Simulation summary

Compound  Symmetry  System  Functional  Result  expt.
monoclinic Ti₂VMoN₄ (titanium vanadium molybdenum nitride)  Cm  (010) plane strained biaxially by +1.2%  DFT-PBE  theoretical E_gap 0.00 eV  -
cubic CO₂  Fm3̄m  -  DFT-PBEsol  theoretical density 3.373 g/cm3; average nearest-neighbor distance 1.916 angstrom; lattice constant a 4.425 angstrom; d_min(C–any atom) 1.916 angstrom  CO2 (solid, Pa-3): density 1.627 g/cm³ (143 K)
hexagonal ZnGeN₂  P6̄m2  at the lattice parameters of ZnSiN₂  r2SCAN+D3(BJ)  average nearest-neighbor distance 1.799 angstrom; average distance from the Ge site to its 3 nearest neighbors 1.799 angstrom  -
Lu3Ni2Sn2  Pbcm  -  DFT-PBE  highest spin magnetic moment among all atomic sites 0.000 Bohr magnetons  -
monoclinic ordered Hf₀.₅Ti₀.₅MoSi₄  Pm  ε_biax = +1.6% in the (100) plane, all other strains zero  SevenNet-l3i5 (machine-learned potential)  total energy per atom referenced to zero strain 8.563 meV per atom; mean in-plane stress σ_∥ (positive = tensile) 5.573 GPa  -
tetragonal NaMg₂Ta₃O₁₀ (sodium magnesium tantalum oxide)  P4/mmm  -  DFT-PBE  directionally averaged hole effective mass (harmonic mean) 1.822 m0  -
Nb8Ni2SnSi  P422  +2.25% biaxial strain in the (110) plane  vdW-DF  N(E) within ~0.4 eV of E_F 0.953 states/eV per atom  -
Y2Sc3InSb6  Cm  -  DFT-PBE  formation energy from the elements -0.77 eV per atom  -
trigonal SnSi₂CGe₂  P3m1  -  DFT-PBEsol  V/N 19.4 Å^3/atom  -
monoclinic Ga₂AlPAs₂  Pm  -  HSE06@PBE  theoretical lowest direct bandgap 1.966 eV  -
tetragonal LaAuAl₃ intermetallic  I4mm  at the lattice parameters of LaCuAl₃  DFT-PBE  theoretical E_gap 0.00 eV  unstrained LaAuAl3 (I4mm): band gap 0 eV (a metal, no gap)
Rb3K3Cu2O2  P-4m2  -  SevenNet-0 (machine-learned potential)  formation energy from the elements -0.38 eV per atom  -